DFT results

r2SCAN meta-GGA gives the (213) surface of Fe2Co (I4/mmm) a surface energy of 2.90 J/m².
r2SCAN meta-GGA gives Ti12Pt2Au4C9 (#166) a density of 9.18 g/cm³, an energy above competing phases of 35 meV/atom, a cohesive energy of 6.40 eV/atom and a states at Fermi level of 0.42 per eV per atom.
HSE06 hybrid DFT gives Ag3ZnO4 (R-3m) a theoretical band gap of 0.70 eV.
GGA-PBEsol predicts that Ba3Sr4Ge13 (#11) has a density of 5.46 g/cm³, an energy above competing phases of 33 meV/atom and a states at Fermi level of 0.28 per eV per atom.
r²SCAN+rVV10 gives Tb14As4Se15 (#1) a volume of 27.9 Å³ per atom.
r2SCAN meta-GGA gives PbHfO4 (#13) a bulk modulus of 162 GPa.
r2SCAN meta-GGA predicts that Tl2AlF5 (#123) has a volume of 18.2 Å³ per atom. Experimentally, Tl2AlF5 (Cmcm) has a volume of 19.32 Å³/atom (diffraction).
r2SCAN meta-GGA gives CaPbMg7Si7F48 (#146) a volume of 11.8 Å³ per atom.
GGA-PBEsol gives the (11-20) surface of nickeline (NiAs) (P63/mmc) (no spin) (remark: perhaps lowered by a distortion) a surface energy of 0.95 J/m².
HSE06 hybrid DFT predicts that LiVMoO6 (#8) has a theoretical band gap of 4.19 eV.
HSE06 hybrid DFT predicts that a neutral V_Te center in ZnBe4Te5 (#82) has a change of the net moment by a vacancy of 0.00 μB.
r2SCAN meta-GGA predicts that Ba2Pt (#164) has a shear modulus of 6 GPa and a Young's modulus of 16 GPa.
r2SCAN meta-GGA predicts that Ag7CuMnGa7O8S8 (#1) has a volume of 18.4 Å³ per atom.
r2SCAN meta-GGA predicts that La3Nb8O24 (C2/m) has a density of 5.22 g/cm³, an energy above competing phases of 12 meV/atom, a cohesive energy of 6.90 eV/atom and a states at Fermi level of 0.08 per eV per atom.
r²SCAN+U predicts that Mg7Mn5Fe5Ge6O32 (#2) has an energy of formation of -2.19 eV per atom.
r²SCAN+rVV10 predicts that Mo2CCl2 (#164) has a density of 5.54 g/cm³, an energy above competing phases of 158 meV/atom and a cohesive energy of 5.10 eV/atom.
r²SCAN+rVV10 predicts that the (1 0 0) surface of NaAs (#14) has a surface energy of 0.32 J/m².
r2SCAN meta-GGA predicts that W10Ga2C9 (#187) has a bulk modulus of 327 GPa.
GGA-PBEsol gives Sr2ThSi4O12 (#125) an energy of formation of -3.12 eV per atom.
r2SCAN meta-GGA gives LiGaS2 (I-42d) a volume of 20.0 Å³ per atom. Measurements on LiGaS2 (Pna21) find a volume of 20.01 Å³/atom (diffraction).
r²SCAN, with a core hole gives Ti7Nb2N9 (Fm-3m) (element: N) a mean N 1s binding energy with a core hole of 397.30 eV and a range of the N 1s binding energies over the sites of 0.58 eV.
r²SCAN+rVV10 predicts that Sr7Bi2S10 (#5) has a net moment of 0.00 μB per atom.
r2SCAN meta-GGA predicts that La4NiS3 (#13) has a net moment of 0.00 μB per atom.
r2SCAN meta-GGA gives the (10-14) surface of GdRh3 (#166) a surface energy of 1.98 J/m².
r2SCAN meta-GGA gives lithium arsenide (#194) a net moment of 0.00 μB per atom.
r2SCAN meta-GGA gives Sc4HfN5 (#71) a bulk modulus of 226 GPa.
r2SCAN meta-GGA gives Sr23SiO24 (#8) a bulk modulus of 81 GPa.
HSE06 hybrid DFT gives SrGe2O5 (#64) an energy of formation of -2.09 eV per atom.
r²SCAN+U predicts that NiH4As2O8 (#13) has an energy of formation of -1.25 eV per atom.
r2SCAN meta-GGA gives a neutral V_Zn center in NiPd5Zn2 (#47) a change of the net moment by a vacancy of 0.61 μB.
GGA-PBEsol predicts that VCoB3 (#63) has a bulk modulus of 311 GPa.
r²SCAN+rVV10 gives Ca3Sc8In3S16 (#166) a surface energy of the lowest termination of the easiest face of 0.20 J/m².